Simulation summary

CoGe2IrTa2 in Pmc21 was studied in PBEsol, where its theoretical E_g equals 0.00 eV.
Within r²SCAN, Cs2KPb2Cl8 in P-1 is found to have a theoretical E_g of 0.00 eV.
Within r²SCAN+D3(BJ), C4H4N8O2 in P21/c is found to have a theoretical E_g of 2.40 eV.
Within optB88-vdW, Pd2S in P63/mmc is found to have a theoretical E_g of 0.00 eV.
Na2SSe in P63mc was studied in r²SCAN, where its theoretical E_g equals 1.16 eV.
alpha-MoO3 (ε_biax = -0.8% in the (100) plane) was studied in vdW-DF-C09, where its theoretical E_g equals 1.72 eV. Experiment gives unstrained MoO3 (orthorhombic layered, Pnma) a band gap of 3.0 eV.
Cu5IrNi6 in Immm was studied in PBEsol+DMFT, where its theoretical E_g equals 0.00 eV.
NbVReMoB4 in Amm2 (+1% biaxial strain in the (100) plane) was studied in PBEsol, where its theoretical E_g equals 0.00 eV.
Al5Co2Ni2Ru in P4mm was studied in r²SCAN, where its theoretical E_g equals 0.00 eV.
Cd3Cu2InMg2 in C222 (keeping the Mg2Cd3AgCu2 lattice) was studied in HSE06, where its theoretical E_g equals 0.00 eV.
Within OFR2, Li7Mn5O12 in P2/m (-3% biaxial strain in the (100) plane) is found to have a theoretical E_g of 0.00 eV.
Within HSE06, Co2Pt2NiAl5 in Amm2 (-1.2% uniaxial strain along [010]) is found to have a theoretical E_g of 0.00 eV.